First-principles data

Tl₂ClBr [R-3m] by WC (remark: without LO-TO splitting) → highest phonon wavenumber at q = 0 (without LO–TO splitting) 132 cm⁻¹
AlBNSb [Pmm2] by PBE (remark: without LO-TO splitting) → highest phonon wavenumber at q = 0 (without LO–TO splitting) 843 cm⁻¹
PbSe, sheet, +1% biaxial strain in its plane by MACE-MPA-0 (machine-learned potential) (remark: without LO-TO splitting) → highest phonon wavenumber at q = 0 (without LO–TO splitting) 164 cm⁻¹
Bi₃GaIn₂ [P3m1] by PET-OMAD-S (machine-learned potential) (remark: without LO-TO splitting) → highest phonon wavenumber at q = 0 (without LO–TO splitting) 165 cm⁻¹
WTi [Cmmm], -3% uniaxial strain along [010] by r2SCAN (remark: without LO-TO splitting) → highest phonon wavenumber at q = 0 (without LO–TO splitting) 242 cm⁻¹
omega-phase Ti, at 4 GPa by rev-vdW-DF2 (remark: without LO-TO splitting) → highest phonon wavenumber at q = 0 (without LO–TO splitting) 223 cm⁻¹
SnBaO₃ [Pm-3m], on the lattice of SrSnO3 by PW91 (remark: without LO-TO splitting) → highest phonon wavenumber at q = 0 (without LO–TO splitting) 649 cm⁻¹; vs expt.: SnBaO3 (cubic perovskite, Pm-3m): highest zone-centre phonon 723 cm⁻¹ (single crystal, LO3 mode, flux-grown, far-IR spectroscopy)
CdKSb [P4/nmm], +1.5% uniaxial strain along [110] by r2SCAN (remark: without LO-TO splitting) → highest phonon wavenumber at q = 0 (without LO–TO splitting) 143 cm⁻¹
AlB2-type HfB₂ by PBEsol (remark: without LO-TO splitting) → highest phonon wavenumber at q = 0 (without LO–TO splitting) 827 cm⁻¹
HfGeO4 [I41/a], +0.75% uniaxial strain along [110] by SevenNet-0 (machine-learned potential) (remark: without LO-TO splitting) → highest phonon wavenumber at q = 0 (without LO–TO splitting) 725 cm⁻¹
cuprite-type Ag₂O by WC (remark: without LO-TO splitting) → highest phonon wavenumber at q = 0 (without LO–TO splitting) 568 cm⁻¹; vs expt.: highest zone-centre phonon 540 cm⁻¹ (powder, 300 K, far-infrared absorption)
Cs2MoCdF6 [Fm-3m] by PBE (remark: without LO-TO splitting) → highest phonon wavenumber at q = 0 (without LO–TO splitting) 557 cm⁻¹
AgInCl4 [C2/m], +1.5% biaxial strain in the (100) plane, other dimensions held by PET-OMAD-S+D3(BJ) (machine-learned potential) (remark: without LO-TO splitting) → highest phonon wavenumber at q = 0 (without LO–TO splitting) 290 cm⁻¹
GaIn₂P₂Sb [Imm2] by r2SCAN (remark: without LO-TO splitting) → highest phonon wavenumber at q = 0 (without LO–TO splitting) 346 cm⁻¹
Zn₂SSe [P-4m2], +1.5% biaxial strain in the (001) plane, other dimensions held by PBE (remark: without LO-TO splitting) → highest phonon wavenumber at q = 0 (without LO–TO splitting) 258 cm⁻¹
In₂SeS, 2D sheet by RPBE (remark: without LO-TO splitting) → highest phonon wavenumber at q = 0 (without LO–TO splitting) 251 cm⁻¹
Al₃GaN₄ [P-4m2], -3.6% biaxial strain in the (110) plane by BLYP (remark: without LO-TO splitting) → highest phonon wavenumber at q = 0 (without LO–TO splitting) 807 cm⁻¹
CdHgSe2 [P-4m2] by SevenNet-l3i5+D3(BJ) (machine-learned potential) (remark: without LO-TO splitting) → highest phonon wavenumber at q = 0 (without LO–TO splitting) 182 cm⁻¹
GaBP₂ [R3m] by PBE (remark: without LO-TO splitting) → highest phonon wavenumber at q = 0 (without LO–TO splitting) 711 cm⁻¹
In4P2AsSb [P-4m2], +0.75% biaxial strain in the (001) plane by PBEsol (remark: without LO-TO splitting) → highest phonon wavenumber at q = 0 (without LO–TO splitting) 298 cm⁻¹
Al₃InSb₄ [Amm2] by PBE (remark: without LO-TO splitting) → highest phonon wavenumber at q = 0 (without LO–TO splitting) 315 cm⁻¹
SnMgN₂ [I-42d] by PBEsol (remark: without LO-TO splitting) → highest phonon wavenumber at q = 0 (without LO–TO splitting) 636 cm⁻¹
In₄B₃P₇ [R3m] by PET-MAD-S 1.6 (machine-learned potential) (remark: without LO-TO splitting) → highest phonon wavenumber at q = 0 (without LO–TO splitting) 755 cm⁻¹
SnZrS₄, 2D sheet, +1.5% uniaxial strain in its plane, at right angles to a shortest lattice vector by PET-MAD-S 1.6+D3(BJ) (machine-learned potential) (remark: without LO-TO splitting) → highest phonon wavenumber at q = 0 (without LO–TO splitting) 351 cm⁻¹